Computed values

r2SCAN+rVV10 gives ordered TlIn0.5Ga0.5Te2 (C2/c, no. 15) a mean atomic volume of 34.5 Å3/atom.

r²SCAN gives LaSb2O (Pmn21, no. 31) a mean atomic volume of 26.2 Å3/atom.

r2SCAN+rVV10 predicts that LaMnTe4 (P4/nmm, no. 129) has a mean atomic volume of 32.4 Å3/atom.

r²SCAN predicts that Fe3Ag3Au2 (P4/mmm, no. 123) has a mean atomic volume of 15.4 Å3/atom.

In the lab, CuCoO2 (R-3m) shows a volume of 10.05 Å³/atom (diffraction). r2SCAN+U gives CuCoO2 (C2/m, no. 12) a mean atomic volume of 9.9 Å3/atom.

Measurements on HfSiO4 (I41/amd) find a volume of 10.73 Å³/atom (diffraction). r²SCAN gives HfSiO4 (I41/amd, no. 141) a mean atomic volume of 10.8 Å3/atom.

r²SCAN predicts that Na2Ca2N (R-3m, no. 166) has a mean atomic volume of 28.9 Å3/atom.

r²SCAN predicts that BaAgCuSiSe4 (Cc, no. 9) has a mean atomic volume of 25.9 Å3/atom.

r2SCAN+rVV10 gives Sr3Ca6Sn2GeS12 (Pmm2) a mean atomic volume of 24.1 Å3/atom.

r²SCAN gives RaIn4Se7 (Pc, no. 7) a mean atomic volume of 31.6 Å3/atom.

r²SCAN gives rhombohedral NaN3 a mean atomic volume of 14.3 Å3/atom.

r2SCAN+U gives Na5Cu3Ti4O12 (C2/m, no. 12) a mean atomic volume of 11.4 Å3/atom.

r2SCAN+rVV10 predicts that Na2ScIn3Te6 (P-3m1, no. 164) has a mean atomic volume of 29.2 Å3/atom.

Experiment gives SnS (Pnma) a volume of 24.19 Å³/atom (diffraction). r2SCANh predicts that π-SnS (P213) (no spin) has a mean atomic volume of 25.8 Å3/atom.

r²SCAN gives Ti2TaNb4 (R-3m, no. 166) a mean atomic volume of 17.8 Å3/atom.

r²SCAN predicts that CoTiSe (R3m, no. 160) has a mean atomic volume of 15.1 Å3/atom.

r²SCAN gives La4O4(Se2)(SeO3) (P-1, no. 2) a mean atomic volume of 18.5 Å3/atom.

r²SCAN predicts that Li2TiMoO6 (R3, no. 146) has a mean atomic volume of 10.0 Å3/atom.

r²SCAN predicts that Ca2FePdH6 (C2/m, no. 12) has a mean atomic volume of 10.6 Å3/atom.

r²SCAN predicts that Y4ON3 (Pm-3m) has a mean atomic volume of 14.4 Å3/atom.

r2SCAN+U predicts that LiCo4GaO8 (P63mc, no. 186) has a mean atomic volume of 8.8 Å3/atom.

HSE06 gives Zn2PN3 (Cmc21, no. 36) a mean atomic volume of 10.5 Å3/atom.

r2SCAN+rVV10 predicts that BaSr2As (R-3m, no. 166) has a mean atomic volume of 49.8 Å3/atom.

r2SCAN+U predicts that Bi4Ni2O9 (P21/c, no. 14) has a mean atomic volume of 13.0 Å3/atom.

Experiment gives VOCl (Pmmn) a volume of 16.44 Å³/atom (diffraction). r2SCAN+U predicts that VOCl (I4/m) has a mean atomic volume of 16.0 Å3/atom.

r2SCAN+rVV10 gives ScAsS3 (P21/m, no. 11) a mean atomic volume of 21.9 Å3/atom.

r²SCAN predicts that LuTaC2 (R-3m) has a mean atomic volume of 12.4 Å3/atom.

HSE06+D3 predicts that HAsTeO5 (P21/c) has a mean atomic volume of 12.6 Å3/atom.

HSE06+D3 gives AlHTe (Pbca, no. 61) a mean atomic volume of 21.5 Å3/atom.

r²SCAN gives Ti5C4H (P3m1, no. 156) a mean atomic volume of 10.2 Å3/atom.

r²SCAN gives MgMoO4 (C2/m, no. 12) a mean atomic volume of 19.2 Å3/atom.

r2SCAN+U predicts that LiNiCr(PO4)2 (Pc, no. 7) has a mean atomic volume of 10.3 Å3/atom.